First-principles data

## TiNb15 (Pm-3m), +2.4% biaxial strain in the (110) plane, other dimensions held
DFT-PBEsol results
D(E) averaged from about 0.4 eV below to about 0.4 eV above EF: 1.495 states/eV per atom
strain energy Es: 22.08 meV atom⁻¹
mean in-plane stress σ∥ (positive = tensile): 8.088 GPa

## Ti2Zr2O (P4/mmm), +0.8% biaxial strain in the (110) plane
PBEsol+DMFT results
maximum long-time d-shell magnetic moment in the paramagnetic phase: 0.290 μ_B
largest instantaneous d-shell moment m_inst: 1.675 μ_B
effective mass enhancement: 1.208

## monoclinic Si₈Ge₃C₃Sn₂ (Pm), at 3 GPa
DFT-r2SCAN results
length of lattice vector a: 6.395 Å
lattice parameter b: 3.620 Å
cell parameter along the c axis: 12.21 Å
volumetric mass density: 4.266 g/cc
average nearest-neighbor distance ⟨dNN⟩: 2.125 Å
minimum first-shell coordination distance d_min of Sn: 2.186 Å

## cubic AuSnSb (P2₁3), +3% biaxial strain in the (001) plane, other dimensions held
DFT-HSE06 results
D(E) averaged from about 0.4 eV below to about 0.4 eV above EF: 0.343 states/eV per atom

## tetragonal HfZrAg (P4/nmm)
DFT-PBEsol results
lowest zone-center optical phonon frequency (negative if imaginary): 67.76 cm^-1

## hexagonal iron diboride (P6/mmm)
DFT-PBEsol results
volume: 7.1 Å³ per atom
measured: volume 8.12 Å³/atom (diffraction)

## trigonal Ti₄Ga₂GeC (P3̄m1)
DFT-HSE06 results
remark: doubtful: it includes the strain energy of another functional's geometry
formation energy per atom: -0.60 eV/atom

## rhombohedral K₂NaYCl₆ (R3̄), -1.5% biaxial strain in the (0001) plane
DFT-HSE06 results
volume: 29.3 Å³ per atom

## tetragonal Ta₂WGe₂ (P4/mbm), -3% biaxial strain in the (001) plane
DFT-PBEsol results
volume: 15.5 Å³ per atom

## Tl2VSCl5 (I4mm)
DFT-HSE06 results
computed band gap Eg: 1.99 eV

## orthorhombic K₇CuO₄ (Imm2), on the lattice of K7NaO4
DFT (LDA) results
D(E) averaged from about 0.4 eV below to about 0.4 eV above EF: 0.415 states/eV per atom

## FeCo7 (Fm-3m), +2% biaxial strain in the (001) plane
WC results
computed band gap Eg: 0.00 eV

## cubic ScNiSb (F4̄3m), on the lattice of LuNiSb
SevenNet-0 (machine-learned potential) results
longitudinal wave speed cL in a polycrystal: 4.272 km/s
polycrystalline shear wave velocity: 2.071 km/s
ΘD (elastic): 253.0 K

## cubic Sn₃As₄ (P4̄3m), at 2 GPa
PBEsol+D3 results
conduction-band effective mass: 0.24 m₀

## trigonal AuGaSTe (P3m1)
r2SCAN+D3(BJ) results
D(E) averaged from about 0.2 eV below to about 0.2 eV above EF: 0.347 states/eV per atom

## orthorhombic ScWB₂ (Amm2)
PET-OMat-S (machine-learned potential) results
formation energy per atom: -0.55 eV/atom